Simulation summary

At the GFN1-xTB (tight binding) level, ordered Sn0.5Ge0.5 [C2/m] ((001) plane strained biaxially by +2.25%) shows a strain-induced change in total energy of 12.90 meV per atom and a mean biaxial stress (tension positive) of 4.315 GPa.
At the r2SCAN level, ZrMoSi2 [Pmm2] shows a heat of formation of -0.32 eV atom⁻¹.
According to PBE, a 2D sheet of hafnium ditelluride has a density of states within about 0.2 eV of the Fermi energy of 0.206 states/eV per atom.
As measured, unstrained SiO2 (P3221) has a highest zone-centre phonon of 1157 cm⁻¹ (1.5 K, infrared reflectivity fit). At the PET-OMat-S (machine-learned potential) level, alpha-quartz SiO2 [P3121] (-1% biaxial strain in the (0001) plane) (remark: without LO-TO splitting) shows a highest phonon wavenumber at q = 0 (without LO–TO splitting) of 1134 1/cm.
At the PBE+D3(BJ) level, InGaTe2 [P63mc] shows a ρ_calc of 5.644 g/cc, a ⟨dNN⟩ of 2.689 angstrom, a cell length a of 4.177 angstrom, a lattice parameter c of 17.13 angstrom and an average Te-site bond length (3 nearest neighbors) of 2.768 angstrom.
According to PBE, ordered Si0.5Sn0.5 [P63mc] (initialized in form 1 of P63mc) (remark: doubtful: it includes the strain energy of another functional's geometry) has a relative energy vs. the R3m polymorph of 2.33 meV per atom.
At the r2SCAN+rVV10 level, Ge2SbGaTe5 [P3m1] ((0001) plane strained biaxially by +1.5%) (remark: doubtful) shows a density of states within about 0.2 eV of the Fermi energy of 0.196 states/eV per atom.
According to r2SCAN, NbTi2O6 [P-3m1] (remark: doubtful: it includes the strain energy of another functional's geometry) has a heat of formation of -2.92 eV atom⁻¹.